First-principles data

compound, symmetry, case, functional, result, measured
Ge2As2S5, P-3m1, -, revTPSS, computed smallest direct gap 0.674 eV, -
ordered Cd0.25Zn0.75O, P-4m2, -, PBE0, computed smallest direct gap 2.476 eV, "Cd0.25Zn0.75O (alloy, P63mc): band gap 2.46 eV (film, near-band-edge luminescence)"
TiRuTe, F-43m, -, hybrid DFT (HSE06), computed smallest direct gap 1.954 eV, -
Mg2CdHgTe4, P3m1, -, PBEsol+SOC, computed smallest direct gap 0.271 eV, -
Al2PAs, P3m1, at 0.5 GPa, DFT (LDA), computed smallest direct gap 1.854 eV, -
In2Al2NP3, Amm2, "-4.5% biaxial strain in the (001) plane, other dimensions held", HISS, "computed smallest direct gap 0.455 eV; energy relative to the unstrained cell 60.05 meV/atom; mean in-plane stress, positive in tension -11.98 GPa", -
ordered Sc0.5In0.5N, C2/m, -, hybrid DFT (HSE06), computed smallest direct gap 2.598 eV, -
PN, C2/m, -, HSE06+D3(BJ), computed smallest direct gap 2.918 eV, -
RbSiH3, P21/m, -, hybrid DFT (HSE06), computed smallest direct gap 3.126 eV, -
PbNb2O6, C2/m, -, TM, computed smallest direct gap 3.039 eV, -
ordered Cd0.25Mg0.75O, Cmmm, -, DFT-PBEsol, computed smallest direct gap 2.521 eV, -
RbNa2H2F, I4/mmm, -, TM, computed smallest direct gap 3.960 eV, -
Cd2SeTe, P-4m2, -0.75% uniaxial strain along [001], hybrid DFT (HSE06), "computed smallest direct gap 1.333 eV; energy relative to the unstrained cell 0.171 meV/atom; uniaxial stress, positive in tension -0.190 GPa", -
HfAuAl, F-43m, "+1% biaxial strain in the (001) plane, other dimensions held", DFT-PBEsol, computed smallest direct gap 0.643 eV, -
gamma-Mg2GeO4, -, under uniaxial strain of +1.5% in the [001] direction, hybrid DFT (HSE06), "computed smallest direct gap 5.196 eV; energy relative to the unstrained cell 1.552 meV/atom; uniaxial stress, positive in tension 3.305 GPa", "Mg2GeO4 (spinel, Fd-3m): optical gap 5.1 eV (film, spectroscopic ellipsometry)"
zinc-blende GaN, -, +1.2% [110]/[001] shear strain, hybrid DFT (HSE06), computed smallest direct gap 2.963 eV, "unstrained GaN (cubic, F-43m): band gap 3.23 eV (300 K)"
Be2Zn2TeSe3, Pm, +2% isotropic strain within the (100) plane, DFT (r2SCAN), computed smallest direct gap 1.887 eV, -
InGaAlN3, Cmc21, -, AM05, computed smallest direct gap 1.460 eV, -
ScInTe3, Cmc21, -, SOGGA11, computed smallest direct gap 0.803 eV, -
Ga2SiS, I-42d, under uniaxial strain of +2% in the [100] direction, hybrid DFT (HSE06), "computed smallest direct gap 2.103 eV; energy relative to the unstrained cell 1.913 meV/atom; uniaxial stress, positive in tension 1.439 GPa", -
NaYW2O8, I-4, using the NaBiW2O8 cell parameters, r2SCAN0, computed smallest direct gap 6.673 eV, -
ZnTiN2, I-42d, +1.12% [001]/[100] shear strain, hybrid DFT (HSE06), computed smallest direct gap 3.706 eV, -
CaTe, P63/mmc, "at 1.5 GPa, starting from the NiAs-type structure", DFT-PBEsol, computed smallest direct gap 1.692 eV, -
Be3ZnSe4, P-43m, under 2.5 GPa, DFT (r2SCAN), computed smallest direct gap 3.106 eV, -